DFT results

ordered In0.5Ga0.5N in P4/mmm, #123, on the lattice of InScN2; MACE-MPA-0 (machine-learned potential); K0: 133 GPa
B6N5P in R3, #146, -1.2% biaxial strain in the (0001) plane; GGA-PBEsol; lowest ω_opt(Γ) (< 0 if imaginary): 373.8 cm^-1; mean clamped-ion dielectric constant: 5.668; directionally averaged long-wavelength refractive index: 2.381; birefringence n∥ − n⊥ relative to the optic axis: 0.070
gallium mononitride (GaN), at 3 GPa; GGA-PBE (remark: without LO-TO splitting); highest phonon wavenumber at q = 0 (without LO–TO splitting): 668 cm^-1; vs experimental value: GaN (P63mc) at ambient pressure: highest zone-centre phonon = 692 cm⁻¹ (300 K, inelastic x-ray scattering)
Ga3AlP3As in R3m, #160, +3% biaxial strain in the (0001) plane, other dimensions held; GGA-PBEsol; average nearest-neighbour interatomic distance: 2.397 Å; distance from arsenic to the closest atom in its first coordination shell: 2.461 Å; longest As–X distance (X = first-shell neighbor): 2.475 Å
SnZnS2 in P-6m2, #187; rev-vdW-DF2; a-axis lattice constant: 3.840 Å; unit cell dimension c: 17.49 Å; density ρ: 3.692 g/cm3; average nearest-neighbour interatomic distance: 2.428 Å
CaPbNb2O6 in P4/mmm, #123; GGA-PBE; DOS within ~0.2 eV of EF: 0.331 states/eV per atom
Mo4S2SeTe5 in Pm, #6; LDA (VWN); computed minimum direct band gap: 0.841 eV
Al2InGa3As6 in P31m, #157; GFN1-xTB (tight binding); cell volume per atom: 23 Å³/atom
argentic fluoride (AgF2), 2D form; DFT-LDA; workfunction: 7.4 eV
SrPbY4O8 in Amm2, #38; GGA-PBE; cell volume per atom: 15 Å³/atom
Co2OS in P-4m2, #115, spins ferromagnetic; GGA-PBE; enthalpy of formation: -0.4 eV atom⁻¹
VHI in P6_3/mmc, #194, at 6 GPa; GGA-PBE; a-axis lattice constant: 4.601 Å; unit cell dimension c: 6.848 Å; density ρ: 4.732 g/cm3; average nearest-neighbour interatomic distance: 2.027 Å; distance from hydrogen to the closest atom in its first coordination shell: 1.712 Å; longest H–X distance (X = first-shell neighbor): 1.712 Å
AuCu3-type YIn3 in Pm-3m, #221; r2SCAN meta-GGA; DOS within ~0.2 eV of EF: 0.446 states/eV per atom
beta-tritin tetranitride, -3% biaxial strain in the (0001) plane, other dimensions held; GGA-PBE; total energy per atom referenced to zero strain: 24.10 meV/atom; mean in-plane normal stress in the tension-positive convention: -7.787 GPa
CoNi3 in P4/mmm, #123; PET-OMat-S (machine-learned potential); cell volume per atom: 11 Å³/atom
CuPbF6 in P-1, #2; HSEsol; net spin moment: 0.1 Bohr magnetons per atom
ordered W0.25Mo0.75 in P2/m, #10, -0.75% biaxial strain in the (001) plane; EAM (force field); cell volume per atom: 16 Å³/atom
HfTaNb2N4 in P-6m2, #187, P-6m2 order with 40% unlike pairs; GGA-PBE; a-axis lattice constant: 3.013 Å; unit cell dimension c: 11.16 Å; density ρ: 11.38 g/cm3; average nearest-neighbour interatomic distance: 2.214 Å
ordered In0.5Ga0.5As in Cm, #8; GGA-PBEsol; a-axis lattice constant: 18.06 Å; lattice parameter b: 4.152 Å; unit cell dimension c: 8.338 Å; density ρ: 5.474 g/cm3; average nearest-neighbour interatomic distance: 2.494 Å; conventional-cell β: 103.3 °
1T-hafnium(IV) selenide in P-3m1, #164; HSE06 hybrid DFT; computed minimum direct band gap: 2.189 eV; vs experimental value: smallest direct gap = 2.02 eV (1T, reflectivity)
Pd2HgCoO4 in C2/m, #12; WC; computed band gap Eg: 0.0 eV
TaNbCN in Pmm2, +1% uniaxial strain along [010]; r2SCAN meta-GGA; DOS within ~0.2 eV of EF: 0.528 states/eV per atom; average vF: 3.737 10⁵ m/s; total energy per atom referenced to zero strain: 1.685 meV/atom; applied uniaxial stress (σ > 0 for tension): 4.829 GPa
Ba2NI in R-3m, #166; GGA-PBEsol; mh* (harmonic average over directions): 1.460 m0
ordered Sn0.5Ge0.5O2 in P2/c, #13; GGA-PBEsol (remark: doubtful); mh* (harmonic average over directions): 2.059 m0